Computed values

r2SCAN meta-GGA predicts that monoclinic Al2PAs in C2/m has a lattice constant a of 13.23 Å, a length of lattice vector b of 3.678 Å and a lattice parameter c of 6.375 Å.

DFT (PBEsol) gives triclinic CrSnS2 in P-1 a lattice constant a of 3.304 Å, a length of lattice vector b of 3.304 Å and a lattice parameter c of 8.369 Å.

DFT (PBEsol) gives a Fe substitutional on Ir in rhombohedral SrIr2Zn in R-3m (1 out of 16) a lattice constant a of 4.381 Å, a lattice parameter c of 16.08 Å, an average distance from the dopant site to its 7 nearest neighbors of 2.551 Å and a relative variation of the volume per atom of -0.508 %.

DFT (PBEsol) predicts that monoclinic GeSi13 in C2 has a lattice constant a of 12.18 Å, a length of lattice vector b of 5.448 Å and a lattice parameter c of 8.614 Å.

rev-vdW-DF2 predicts that 1T-PtS2 in P-3m1 has a lattice constant a of 3.579 Å. Measurements on it find a = 3.543, c = 5.039 Å (diffraction).

r2SCAN meta-GGA predicts that an In substitutional on Ca (site 2 of 2) in monoclinic Ca2ZrSnN4 in P2/m (1 out of 8) has a lattice constant a of 5.743 Å, a length of lattice vector b of 3.294 Å, a lattice parameter c of 5.898 Å, an average distance from the dopant site to its 6 nearest neighbors of 2.410 Å and a relative variation of the volume per atom of -0.756 %.

DFT (PBEsol) gives a Bi substitutional on Sb in CsCl-type uranium antimonide (1 out of 16) a lattice constant a of 3.672 Å, an average distance from the dopant site to its 8 nearest neighbors of 3.218 Å and a relative variation of the volume per atom of 0.478 %.

r2SCAN meta-GGA predicts that orthorhombic Ru3Rh2CoAl6 in Immm has a lattice constant a of 4.176 Å, a length of lattice vector b of 5.917 Å and a lattice parameter c of 12.53 Å.

r2SCAN meta-GGA predicts that Te substituting for Se (next to 1 In and 3 Sn) in In3Sn3Se8 in R-3m (1 in 16) has a lattice constant a of 8.156 Å, a lattice parameter c of 21.29 Å, an average distance from the dopant site to its 4 nearest neighbors of 2.968 Å and a relative variation of the volume per atom of 1.185 %.

r2SCAN meta-GGA predicts that a Tl substitutional on Hg in cubic Mg3HgSe4 in P-43m (1 out of 4) has a lattice constant a of 6.033 Å, an average distance from the dopant site to its 4 nearest neighbors of 2.852 Å and a relative variation of the volume per atom of 1.493 %.

r2SCAN meta-GGA predicts that a Ge substitutional on P (next to 4 Ga) in tetragonal InGa7P8 in I-4m2 (1 out of 16) has a lattice constant a of 7.792 Å, a lattice parameter c of 11.11 Å, an average distance from the dopant site to its 4 nearest neighbors of 2.432 Å and a relative variation of the volume per atom of 0.788 %.

r2SCAN meta-GGA predicts that tetragonal WNi6Ga in P4/mmm has a lattice constant a of 3.569 Å and a lattice parameter c of 7.120 Å.

r2SCAN meta-GGA predicts that an Al substitutional on Pb (site 1 of 8) in monoclinic Pb8S3Se3Te2 in Pm (1 out of 16) has a lattice constant a of 7.516 Å, a length of lattice vector b of 4.391 Å, a lattice parameter c of 14.45 Å, an average distance from the dopant site to its 6 nearest neighbors of 2.639 Å and a relative variation of the volume per atom of -0.702 %.

DFT (PBEsol) gives orthorhombic RbVSe2 in Fddd a lattice constant a of 5.695 Å, a length of lattice vector b of 13.46 Å and a lattice parameter c of 24.38 Å.

DFT (PBEsol) predicts that MgHgSi2As4 in Ama2 has a lattice constant a of 8.249 Å, a length of lattice vector b of 8.306 Å, a lattice parameter c of 11.16 Å, a density ρ of 5.045 g/cc, an average nearest-neighbour interatomic distance of 2.398 Å and an average bond length from Hg to its 4 closest atoms of 2.650 Å.

r2SCAN meta-GGA predicts that La2ScAlO6 in R3 has a lattice constant a of 5.516 Å and a lattice parameter c of 15.24 Å.

r2SCAN meta-GGA predicts that hexagonal Zr5In3 in P63/mcm has a lattice constant a of 8.535 Å and a lattice parameter c of 5.838 Å.

r2SCAN meta-GGA predicts that a Cd substitutional on Al in hexagonal GaAl2C in P63/mmc (1 out of 36) has a lattice constant a of 3.065 Å, a lattice parameter c of 13.29 Å, an average distance from the dopant site to its 3 nearest neighbors of 2.441 Å and a relative variation of the volume per atom of 1.250 %.

r2SCAN meta-GGA gives tetragonal Ba2SrAu in P4/mmm a lattice constant a of 4.087 Å and a lattice parameter c of 10.89 Å.

r2SCAN meta-GGA gives tetragonal TiIrCuAl6 in P4mm a lattice constant a of 4.228 Å and a lattice parameter c of 8.762 Å.

r2SCAN meta-GGA gives HgZn3Te4 in Pmm2 a lattice constant a of 4.396 Å, a length of lattice vector b of 8.811 Å and a lattice parameter c of 6.227 Å.

DFT (PBEsol) predicts that YFeF6 in C2/m has a lattice constant a of 5.288 Å, a length of lattice vector b of 8.444 Å, a lattice parameter c of 5.155 Å, a density ρ of 3.822 g/cc, an average nearest-neighbour interatomic distance of 1.969 Å and a lattice parameter β (conventional cell) of 102.4 degrees.

r2SCAN meta-GGA gives MgCoB in P4/nmm a lattice constant a of 3.497 Å, a lattice parameter c of 5.666 Å, a density ρ of 4.509 g/cc, an average nearest-neighbour interatomic distance of 2.208 Å and a minimum nearest-neighbour distance of 2.008 Å.

r2SCAN meta-GGA gives a Se substitutional on Te (site 1 of 3) in tetragonal MgCd5Te6 in P-4m2 (1 out of 12) a lattice constant a of 4.607 Å, a lattice parameter c of 19.47 Å, an average distance from the dopant site to its 4 nearest neighbors of 2.690 Å and a relative variation of the volume per atom of -1.616 %.